First-principles data

Crystal  Space group  Case  Method  Remark  Result  lab value
AgYTe$_2$  P$\bar{4}$2$_1$m  -  HSE06  -  calculated energy band gap 1.48 eV  -
BaZrN$_2$  R$\bar{3}$m  -  r²SCAN+rVV10  -  total magnetic moment per atom 0.00 μB per atom  -
HoScS$_3$  R32  -  r²SCAN+rVV10  4f moments left out  total magnetic moment per atom 0.00 μB per atom  -
CdPdF$_4$  P2$_1$/c  -  r2SCAN  -  calculated direct band gap 2.24 eV  -
BaPt$_3$ZnAl$_4$  Cmcm  -  r²SCAN+rVV10  -  total magnetic moment per atom 0.00 μB per atom  -
Ag$_2$Cu$_2$O$_3$  I4$_1$/amd  -  r²SCAN+rVV10  -  maximum local magnetic moment 0.58 μB; saturation magnetic polarisation J$_s$ 0.00 T; E(lowest non-FM order) − E(FM) -44 meV per magnetic atom  -
Mo3B2  P4/mbm  -  r2SCAN  -  density ρ 9.05 g/cc; energy above the lowest-energy combination of other phases 21 meV/atom; crystal binding energy relative to isolated atoms 6.25 eV per atom; total DOS at the Fermi energy 0.47 per eV per atom  density 9.08 g/cm³ (X-ray density from lattice constants)
Hf2SCl2  R-3m  -  HSE06  -  calculated energy band gap 0.46 eV  -
Li$_2$CuO$_2$  Immm  -  r2SCAN  -  stabilisation energy of spiral magnetic order with respect to the lowest-energy collinear order 0.5 meV per magnetic atom; modulation period of the spiral spin structure 8 angstrom; spin-spiral turn angle between the closest neighbors that turn, measured from collinear alignment 48 degrees; spin-spiral rotation angle per unit length 453 ° per nm  -
SrRu$_4$Rh$_2$As$_4$  Amm2  -  PBE  -  formation enthalpy -0.44 eV per atom  -
CdTe  P4/nmm  -  PBE  -  atomic volume 35.8 Å³ per atom  CdTe (F-43m): volume 34.01 Å³/atom (diffraction)
Sr$_2$RhH$_5$  I4mm  -  r2SCAN  -  density ρ 4.27 g/cc; energy above the lowest-energy combination of other phases -20 meV/atom; crystal binding energy relative to isolated atoms 3.26 eV per atom  Sr2RhH5 (fluorite-type metal lattice, Fm-3m): density 4.2 g/cm³
Na$_4$WO$_5$  C2/c  -  PBE  -  formation enthalpy -1.97 eV per atom  -
TiO$_2$  P$\bar{3}$1m  without spin polarization  r²SCAN+U  -  density ρ 4.32 g/cc  TiO2 (phase not stated): density 4.24 g/cm³ (ceramic, true density)
Ca$_2$FeCrO$_5$  Ima2  -  r²SCAN+U  -  maximum local magnetic moment 3.69 μB; saturation magnetic polarisation J$_s$ 0.00 T; E(lowest non-FM order) − E(FM) -125 meV per magnetic atom  -
AgBiTe$_2$  Pnma  -  PBEsol  -  atomic volume 31.8 Å³ per atom  AgBiTe2 (P-3m1): volume 29.89 Å³/atom (diffraction)